* Sc2AgGa3 (space group Pmm2), at 16 GPa: HSE06 theoretical electronic band gap 0.00 eV
* cubic perovskite MgRbCl3: LDA (VWN) (remark: doubtful: the result may owe much to the strain of another method's geometry) theoretical electronic band gap 3.92 eV
* NaCaAt3 (space group #194), P = 2 GPa: HSEsol theoretical electronic band gap 2.28 eV
* BaHgS2 (space group #166): LDA theoretical electronic band gap 2.10 eV
* ZrTaAs2 (space group P-6m2): HSE06 theoretical electronic band gap 0.00 eV
* WAg8 (space group #139): HSE06 theoretical electronic band gap 0.00 eV
* Cd2AuAg (space group #225): r2SCAN theoretical electronic band gap 0.00 eV
* wurtzite BeS (space group #186): r²SCAN+rVV10 theoretical electronic band gap 4.03 eV [measured: BeS (F-43m): band gap = 5.5 eV]
* BaScAl (space group #139): WC theoretical electronic band gap 0.00 eV
* ZnAlPS (space group R3m): PBEsol theoretical electronic band gap 1.97 eV
* ordered MgSe0.5Te0.5 (space group #156), biaxial ε∥ = -1.5%, (0001) plane: GW (G0W0@PBEsol) theoretical electronic band gap 2.98 eV
* TaS (space group #109): r2SCAN theoretical electronic band gap 0.00 eV
* BaZnOS (space group #156): GW (G0W0@HSE06) theoretical electronic band gap 4.04 eV [measured: BaZnOS (Cmcm): band gap = 3.9 eV (powder, diffuse reflectance)]
* Co4N (space group Pm-3m), +2.4% biaxial strain in the (001) plane, other dimensions held: rVV10 theoretical electronic band gap 0.00 eV
* CaMg3Au4 (space group #123): HSE06 theoretical electronic band gap 0.00 eV
* Cu2In2S3Te (space group C2): mBJ theoretical electronic band gap 0.64 eV
* TiAuIn (space group #216): HSE06 theoretical electronic band gap 0.72 eV
* CaCuGeH (space group #129): SCAN theoretical electronic band gap 0.00 eV
* Y3Ru2Ga (space group #123): GAM theoretical electronic band gap 0.00 eV
* Hf3S2Se3Te (space group #8): rVV10 (remark: doubtful: the gap is so narrow that the bands may be crossed or inverted) theoretical electronic band gap 0.13 eV
* Li2MgIn (space group #225): HSE12s theoretical electronic band gap 0.00 eV
* Ti2MoAl (space group #131): HSE06 theoretical electronic band gap 0.00 eV
* Na2MgSnSe4 (space group #82), P = 2 GPa: rMGGAC (remark: doubtful: the run may have ended in a false, metastable or unconverged electronic or spin state) theoretical electronic band gap 2.79 eV
* Cd2HgSTe2 (space group #44): evGW0@r²SCAN theoretical electronic band gap 0.82 eV